First-principles data

formula & space group & system & theory & calculated band gap [eV] & expt. \\
\hline
SrSb2 & P21/m, No. 11 & - & HSE06 with spin-orbit coupling & 0.00 & - \\
MgZn3O4 & Cm, No. 8 & - & hybrid DFT (HSE06) & 3.06 & MgZn3O4 (alloy, P63mc): band gap 3.83 eV (film, optical absorption) \\
Ga2AlN3 & Cmc21, No. 36 & - & DFT (r2SCAN) & 3.19 & Ga2AlN3 (alloy, P63mc): band gap 4.09 eV (film, photoluminescence peak) \\
Ni4V6O15 & C2/c, No. 15 & - & DFT (r2SCAN) & 0.19 & - \\
Rb2Mg(H2P2O7)2·2H2O & P-1, No. 2 & - & hybrid DFT (HSE06) & 7.43 & - \\
MgCd2Te3 & Cc, No. 9 & - & DD-RSH-CAM with spin-orbit coupling & 2.35 & - \\
Y6Ir5 & Immm & - & DFT (r2SCAN) & 0.00 & - \\
AgInSiSe4 & I-4 & - & GW (G₀W₀@r2SCAN) & 2.54 & - \\
Na3PaF8 & I4/mmm & - & hybrid DFT (HSE06) & 6.63 & - \\
chalcopyrite MgSiAs2 & - & - & DFT (r2SCAN) & 1.52 & band gap 1.83 eV \\
Sr3MgTa2O9 & P-3m1, No. 164 & - & hybrid DFT (HSE06) & 4.87 & - \\
Li2Cd3O4 & R-3m, No. 166 & - & DFT (r2SCAN) & 1.10 & - \\
AgPt2Se3 & P-3m1, No. 164 & - & hybrid DFT (HSE06) & 0.66 & - \\
BaRh12Si6 & R-3m, No. 166 & - & DFT (r2SCAN) & 0.00 & - \\
Mg5TeSe4 & Immm, No. 71 & - & hybrid DFT (HSE06) & 1.65 & - \\
SnGeO4 & Cmmm & - & DFT (r2SCAN) & 1.83 & - \\
Na3AsS4 & P-421c & - & r2SCAN+rVV10 & 1.88 & - \\
CrOF3 & P41, No. 76 & - & r2SCAN+U & 2.05 & - \\
monoclinic NaNiO2 & - & - & r2SCAN+U & 0.73 & - \\
NaScTiO4 & P21, No. 4 & spin-paired calculation & DFT (r2SCAN) & 3.39 & - \\
alpha-AgSbS2 & C2/c, No. 15 & - & hybrid DFT (HSE06) & 1.99 & band gap 1.7 eV (miargyrite) \\
Si2(CN2)N2 & Aea2, No. 41 & - & r2SCAN+rVV10 & 4.92 & - \\
HgZnTeS & R3m, No. 160 & - & hybrid DFT (HSE06) & 0.60 & - \\
Na2MgGeO4 & Pc, No. 7 & - & hybrid DFT (HSE06) & 5.16 & - \\